At the MACE-MPA-0+D3(BJ) (machine-learned potential) level, barium carbonate (Pnma, orthorhombic) shows a V/N of 16 Å³ per atom. When it is measured, the volume is 15.19 Å³/atom (diffraction).
At the PET-OMAD-S (machine-learned potential) level, sodium tellurite (Pma2, orthorhombic) shows a V/N of 16 Å³ per atom. Measurements on Na2TeO3 (P21/c) find a volume of 14.67 Å³/atom (diffraction).
At the PBE level, NbW2 (P-3m1, trigonal) shows a V/N of 17 Å³ per atom.
According to PBE+D3(BJ), SnSSe (Cm, monoclinic) has a V/N of 24 Å³ per atom.
According to PBEsol, Mg2Sn5GeO8 (Pm, monoclinic) has a V/N of 15 Å³ per atom.
According to r2SCAN, Th3Co3SnPb2 (Amm2, orthorhombic) has a V/N of 22 Å³ per atom.
According to MACE-MPA-0 (machine-learned potential), WMoO6 (P4cc, tetragonal) has a V/N of 14 Å³ per atom.
According to PBEsol, VWSi (P-62m, hexagonal) has a V/N of 14 Å³ per atom.
At the PET-OMAD-S (machine-learned potential) level, L10 PdPt (P4/mmm) shows a V/N of 15 Å³ per atom.
According to PBEsol, Bi4SbAs3 (R3m, rhombohedral) has a V/N of 29 Å³ per atom.
According to PBEsol, CaCO (I4mm, tetragonal) has a V/N of 13 Å³ per atom.
At the PBE+D3(BJ) level, zinc-blende cadmium oxide shows a V/N of 17 Å³ per atom. When CdO (Fm-3m) is measured, the volume is 12.94 Å³/atom (diffraction).
At the PBE level, iron diantimonide (Pnnm, orthorhombic) shows a V/N of 21 Å³ per atom. Experiment gives it a volume of 20.32 Å³/atom (diffraction).
According to PBEsol, Li2GaAlO4 (C2/m, monoclinic) has a V/N of 8 Å³ per atom.
At the PBEsol level, NaMnH4 (Cmmm) shows a V/N of 10 Å³ per atom.
According to PBEsol, wurtzite GaN (P63mc) has a V/N of 11 Å³ per atom. Experimentally, it has a volume of 11.52 Å³/atom (diffraction).
According to MACE-MPA-0+D3(BJ) (machine-learned potential), behierite (BTaO4) has a V/N of 9 Å³ per atom. Experimentally, BTaO4 (I41/amd) has a volume of 8.82 Å³/atom (diffraction).
According to EAM (force field), triiron aluminide (Fm-3m, cubic) has a V/N of 13 Å³ per atom.
According to r2SCAN, HfCoNiSi2 (P4/nmm) has a V/N of 13 Å³ per atom.
According to r2SCAN, Ba3Pb2Ge7 (C2/m, monoclinic) has a V/N of 28 Å³ per atom.
According to PET-MAD-S 1.6 (machine-learned potential), GaAl5Sb4As2 (Pm, monoclinic) has a V/N of 27 Å³ per atom.
According to SevenNet-l3i5 (machine-learned potential), Ta2NbRu3 (P4/mmm, tetragonal) has a V/N of 16 Å³ per atom.
At the PBE level, AgIn (P-6m2, hexagonal) shows a V/N of 21 Å³ per atom.
At the PBE level, GaAlPSb (P3m1, trigonal) shows a V/N of 25 Å³ per atom.
According to SevenNet-0 (machine-learned potential), TaNbN2 (P-6, hexagonal) has a V/N of 12 Å³ per atom.
At the SevenNet-0 (machine-learned potential) level, GeSnO4 (Pmmm, orthorhombic) shows a V/N of 11 Å³ per atom.
According to PET-OMat-S (machine-learned potential), Al2SbAs (P-4m2, tetragonal) has a V/N of 27 Å³ per atom.
At the PBEsol level, CdMgZn2S3Se (Cm, monoclinic) shows a V/N of 22 Å³ per atom.
According to r2SCAN, Ga3Al2Sb5 (Imm2, orthorhombic) has a V/N of 29 Å³ per atom.
According to PET-MAD-S 1.6 (machine-learned potential), LaIrSi3 (I4mm, tetragonal) has a V/N of 18 Å³ per atom. Measurements on it find a volume of 18.04 Å³/atom (diffraction).
According to PBE, Hf2ZrSnO8 (I-42m, tetragonal) has a V/N of 12 Å³ per atom.
According to PBEsol, Be3Zn3Se3TeS2 (P31m, trigonal) has a V/N of 19 Å³ per atom.